Calculated properties

| Formula | Space group | System | observed | Method | Remark | Result |
|---|---|---|---|---|---|---|
| BeZnS2 | P-4m2 | -1.2% uniaxial strain along [001] | - | GGA-PBEsol | - | bulk modulus 90 GPa |
| L12 HfRh<sub>3</sub> | - | -3.6% biaxial strain in the (001) plane, other dimensions held | - | GGA-PBEsol | - | density of states within about 0.2 eV of the Fermi level 0.786 states/eV per atom; mean Fermi velocity 4.759 10⁵ m/s; Drude plasma energy (mean over directions) 6.491 eV; Drude plasma energy (in the basal plane) 6.598 eV; Drude plasma energy (along c) 6.273 eV; resistivity times mean free path, ρλ (mean over directions) 6.918 10⁻¹⁶ Ω m² |
| CuRu<sub>3</sub>Al<sub>2</sub> | P-3m1, No. 164 | - | - | optB88-vdW | - | density of states within about 0.2 eV of the Fermi level 1.142 states/eV per atom |
| ZrWTi<sub>2</sub>Ge<sub>4</sub> | I-4m2, No. 119 | - | - | GGA-PBEsol | - | bulk modulus 136 GPa |
| ordered Ta<sub>0.5</sub>Nb<sub>0.5</sub>W | Pmmm, No. 47 | - | - | GGA-PBEsol | - | formation energy -0.1 eV/atom |
| 1T-LiTiS<sub>2</sub> | - | +1.6% biaxial strain in the (11-20) plane | - | GGA-PBEsol | - | density of states within about 0.2 eV of the Fermi level 0.496 states/eV per atom; mean Fermi velocity 3.838 10⁵ m/s; Drude plasma energy (mean over directions) 3.819 eV; resistivity times mean free path, ρλ (mean over directions) 14.52 10⁻¹⁶ Ω m²; energy relative to the unstrained cell 3.776 meV/atom; mean in-plane stress, positive in tension 2.384 GPa |
| zinc blende GaAs | F-43m, No. 216 | at 2 GPa | GaAs (zincblende, F-43m) at ambient pressure: band gap 1.43 eV | GW (G0W0@PBE) | - | calculated smallest direct gap 1.226 eV |
| ordered Zr<sub>0.5</sub>Ti<sub>0.5</sub>N | P4/mmm, No. 123 | 1 + 1 superlattice | - | GGA-PBEsol | - | resistivity times mean free path, ρλ (along c) 6.246 10⁻¹⁶ Ω m² |
| Cs<sub>2</sub>GeF<sub>6</sub> | Fm-3m, No. 225 | - | - | DFT-LDA | - | calculated band gap 6.4 eV |
| AlB2-type LuB2 | P6/mmm | - | volume 11.26 Å³/atom (diffraction) | PET-OMAD-S (machine-learned potential) | - | volume 11 Å³/atom |
| MoPd<sub>3</sub> | I4/mmm, No. 139 | - | - | r2SCAN meta-GGA | - | volume 15 Å³/atom |
| rock salt HfN | - | +1% uniaxial strain along [001] | HfN (Fm-3m): plasma energy 7.3 eV (film, 295 K, Drude-Lorentz fit to published optical spectra), plasma energy 8.01 eV (film, 295 K, Drude-Lorentz fit to published optical spectra) | GGA-PBEsol | - | density of states within about 0.2 eV of the Fermi level 0.303 states/eV per atom; mean Fermi velocity 10.88 10⁵ m/s; Drude plasma energy (mean over directions) 9.284 eV; Drude plasma energy (in the basal plane) 9.323 eV; Drude plasma energy (along c) 9.204 eV; resistivity times mean free path, ρλ (mean over directions) 6.482 10⁻¹⁶ Ω m² |
| Mg<sub>2</sub>Si | Fm-3m, No. 225 | +1% uniaxial strain along [111] | - | PET-OMAD-S (machine-learned potential) | - | energy relative to the unstrained cell 0.635 meV/atom; uniaxial stress, positive in tension 0.958 GPa |
| IrO<sub>2</sub> | P4<sub>2</sub>/mnm, No. 136 | -1.2% biaxial strain in the (001) plane | unstrained IrO2 (P42/mnm): volume 10.68 Å³/atom (diffraction) | BLYP | - | volume 11 Å³/atom |
| Ni<sub>3</sub>InN | Pm-3m, No. 221 | - | - | GGA-PBEsol | - | volume 11 Å³/atom |
| AuCu3-type YIn3 | Pm-3m | at 4 GPa | - | r2SCAN meta-GGA | - | electron-phonon coupling constant λ 0.431; electrons' mean free path at 300 K 10.97 nm |
| Au<sub>2</sub>PdSn | P-6m2, No. 187 | - | - | MACE-MPA-0 (machine-learned potential) | doubtful: the cell is unstable against strain in DFT | elastic constant C11 66.12 GPa; elastic constant C12 91.81 GPa; elastic constant C13 71.82 GPa; elastic constant C33 122.9 GPa; elastic constant C44 23.47 GPa |
| ordered Sr<sub>0.25</sub>Ca<sub>0.75</sub>O | Pm-3m, No. 221 | - | - | rigid-ion Morse (force field) | - | volume 14 Å³/atom |
| WRu2In | Fm-3m | - | - | PET-MAD-S 1.6 (machine-learned potential) | - | formation energy 0.1 eV/atom |
| Ru<sub>2</sub>CuNi | P3m1, No. 156 | - | - | GGA-PBEsol | - | calculated band gap 0.0 eV |
| hexagonal close-packed Lu | - | - | - | r2SCAN meta-GGA | - | resistivity times mean free path, ρλ (in the basal plane) 15.34 10⁻¹⁶ Ω m²; resistivity times mean free path, ρλ (along c) 5.943 10⁻¹⁶ Ω m² |
| BeZnSeTe | R3m, No. 160 | - | - | HSE06 hybrid DFT | - | calculated band gap 2.5 eV |
| K2NiF4-type Cs<sub>2</sub>CdCl<sub>4</sub> | - | - | volume 33.36 Å³/atom (diffraction) | r2SCAN meta-GGA | - | volume 34 Å³/atom |
| LaAg | Pm-3m | - | volume 26.58 Å³/atom (diffraction) | rSCAN | - | volume 28 Å³/atom |
| VZrTiN<sub>3</sub> | I4mm, No. 107 | - | - | r2SCAN meta-GGA | - | density of states within about 0.2 eV of the Fermi level 0.525 states/eV per atom |
| ordered Hf<sub>0.75</sub>Ti<sub>0.25</sub>C | Pm-3m, No. 221 | - | - | optB88-vdW | doubtful: it includes the strain energy of another functional's geometry | energy of mixing from TiC and HfC in the Fm-3m structure 41.29 meV/atom |
| rock salt TlBr | - | - | TlBr (CsCl type, Pm-3m): longitudinal speed of sound 2.142 km/s (single crystal, 298 K, Hill average of single-crystal constants, ultrasonic pulse), transverse speed of sound 1.096 km/s (single crystal, 298 K, Hill average of single-crystal constants, ultrasonic pulse); TlBr (Pm-3m): Poisson's ratio 0.33; TlBr (cubic, Pm-3m): Debye temperature 116 K (single crystal) | GGA-PBE | - | Poisson's ratio (Hill average) 0.323; longitudinal speed of sound in a polycrystal 2.025 km/s; transverse speed of sound in a polycrystal 1.035 km/s; elastic Debye temperature 102.0 K |
| C15 YIr<sub>2</sub> | Fd-3m, No. 227 | - | - | GGA-PBEsol | - | density of states within about 0.2 eV of the Fermi level 0.606 states/eV per atom; Drude plasma energy (mean over directions) 2.484 eV; resistivity times mean free path, ρλ (mean over directions) 25.03 10⁻¹⁶ Ω m² |
| ScAuGe | P6<sub>3</sub>mc, No. 186 | at 5 GPa | - | WC | doubtful | density of states within about 0.2 eV of the Fermi level 0.189 states/eV per atom |
| antifluorite Na2S | Fm-3m | at 8 GPa | Na2S (Fm-3m) at ambient pressure: density 1.86 g/cm³ (298 K); Na2S (antifluorite, Fm-3m) at ambient pressure: a = 6.539 Å | GGA-PBEsol | - | lattice constant a 6.115 Å; density 2.267 g/cm³; mean distance to the nearest neighbour 2.648 Å; shortest distance from S to its first shell of neighbours 2.648 Å; longest distance from S to its first shell of neighbours 2.648 Å; change in volume -16.45 % |
| LaRhSi<sub>3</sub> | I4mm, No. 107 | - | - | r2SCAN meta-GGA | - | density of states within about 0.2 eV of the Fermi level 0.338 states/eV per atom; Drude plasma energy (mean over directions) 4.232 eV; Drude plasma energy (in the basal plane) 4.353 eV; Drude plasma energy (along c) 3.981 eV; resistivity times mean free path, ρλ (mean over directions) 17.16 10⁻¹⁶ Ω m²; resistivity times mean free path, ρλ (in the basal plane) 16.62 10⁻¹⁶ Ω m² |
| Li<sub>8</sub>TeO<sub>3</sub> | Pm-3m, No. 221 | - | - | GGA-PBEsol | - | highest zone-centre vibration of the computed cell 715.3 cm⁻¹ |